Calculated properties

With GGA-PBEsol, we obtain for ordered In₀.₅Al₀.₅S (C2/c, #15) (remark: without LO-TO splitting) a highest phonon wavenumber at q = 0 (without LO–TO splitting) of 494 1/cm.

With HISS, we obtain for Ca₂RhPt₃ (R3̄m, #166) (remark: without LO-TO splitting) a highest phonon wavenumber at q = 0 (without LO–TO splitting) of 240 1/cm.

Calculations on Cu₂HgGeS₂Te₂ (C2, #5) with r2SCAN meta-GGA (remark: without LO-TO splitting) yield a highest phonon wavenumber at q = 0 (without LO–TO splitting) of 333 1/cm.

With DFT-LDA, we obtain for ScSnTe (P4/nmm, #129) (-1% biaxial strain in the (001) plane) (remark: without LO-TO splitting) a highest phonon wavenumber at q = 0 (without LO–TO splitting) of 205 1/cm.

Calculations on MgC₂ (magnesium acetylide) (P4₂/mnm, #136) (+0.5% biaxial strain in the (001) plane) with r2SCAN meta-GGA (remark: without LO-TO splitting) yield a highest phonon wavenumber at q = 0 (without LO–TO splitting) of 1969 1/cm.

With rVV10, we obtain for Mg₄Cl₃FAt₄ (I4̄2m, #121) (remark: without LO-TO splitting) a highest phonon wavenumber at q = 0 (without LO–TO splitting) of 313 1/cm.

Calculations on TaO (R-3m) (at 16 GPa) with vdW-DF3-opt1 (remark: without LO-TO splitting) yield a highest phonon wavenumber at q = 0 (without LO–TO splitting) of 415 1/cm.

With GGA-PBEsol, we obtain for Sr3W2O9 (R-3m) (remark: without LO-TO splitting) a highest phonon wavenumber at q = 0 (without LO–TO splitting) of 888 1/cm.

Calculations on WMoSiGe₃ (Cm, #8) (+1% uniaxial strain along [100], other dimensions held) with MACE-MPA-0 (machine-learned potential) (remark: without LO-TO splitting) yield a highest phonon wavenumber at q = 0 (without LO–TO splitting) of 305 1/cm.

With PET-MAD-S 1.6 (machine-learned potential), we obtain for CaZrCl6 (Fm-3m) (remark: without LO-TO splitting) a highest phonon wavenumber at q = 0 (without LO–TO splitting) of 357 1/cm.

With SG4, we obtain for Zn₂ScIn₃O₈ (R3̄m, #166) (remark: without LO-TO splitting) a highest phonon wavenumber at q = 0 (without LO–TO splitting) of 587 1/cm.

With optB88-vdW, we obtain for Ca₂AuP (R3m, #160) (remark: without LO-TO splitting) a highest phonon wavenumber at q = 0 (without LO–TO splitting) of 265 1/cm.

Calculations on NiCu₃In₂ (P3̄m1, #164) with DFT-LDA (remark: without LO-TO splitting) yield a highest phonon wavenumber at q = 0 (without LO–TO splitting) of 220 1/cm.

Calculations on Ac₃O₄Br (P4/mmm, #123) with r2SCAN meta-GGA (remark: without LO-TO splitting) yield a highest phonon wavenumber at q = 0 (without LO–TO splitting) of 499 1/cm.

With vdW-DF3-opt1, we obtain for Ta₃ZrW₂ (P4/mmm, #123) (remark: without LO-TO splitting) a highest phonon wavenumber at q = 0 (without LO–TO splitting) of 183 1/cm.

With GGA-PBEsol, we obtain for Ag₂B (P6₃/mmc, #194) (remark: without LO-TO splitting) a highest phonon wavenumber at q = 0 (without LO–TO splitting) of 462 1/cm.

With GGA-PBEsol, we obtain for Ta2CB (P-6m2) (remark: without LO-TO splitting) a highest phonon wavenumber at q = 0 (without LO–TO splitting) of 713 1/cm.

With GGA-PBEsol, we obtain for K₂Sn₂TeSe₅ (P1, #1) (remark: doubtful: it relaxed to a cell whose proportions differ from the given one's by over 8%; without LO-TO splitting) a highest phonon wavenumber at q = 0 (without LO–TO splitting) of 239 1/cm.

With GGA-PBEsol, we obtain for ScTiCu₄GeAl (P4/mmm, #123) (remark: without LO-TO splitting) a highest phonon wavenumber at q = 0 (without LO–TO splitting) of 314 1/cm.

With r2SCAN meta-GGA, we obtain for HgMoO4 (C2/c) (+1.2% biaxial strain in the (100) plane) (remark: without LO-TO splitting) a highest phonon wavenumber at q = 0 (without LO–TO splitting) of 935 1/cm.

With N12, we obtain for RbAgO₂ (Pmmm, #47) (remark: without LO-TO splitting) a highest phonon wavenumber at q = 0 (without LO–TO splitting) of 552 1/cm.

As measured, KC (I41/acd) has a highest zone-centre phonon of 1821 cm⁻¹ (powder, Raman). Calculations on KC (P6̄2m, #189) with GGA-PBEsol (remark: without LO-TO splitting) yield a highest phonon wavenumber at q = 0 (without LO–TO splitting) of 1855 1/cm.

With rev-vdW-DF2, we obtain for In2SeS (R3m) (remark: without LO-TO splitting) a highest phonon wavenumber at q = 0 (without LO–TO splitting) of 258 1/cm.

Experiment gives AgInSe2 (I-42d) a highest zone-centre phonon of 219 cm⁻¹ (single crystal, polarised far-infrared reflectivity at room temperature). Calculations on chalcopyrite silver indium selenide (I4̄2d, #122) with DFT-LDA (remark: without LO-TO splitting) yield a highest phonon wavenumber at q = 0 (without LO–TO splitting) of 213 1/cm.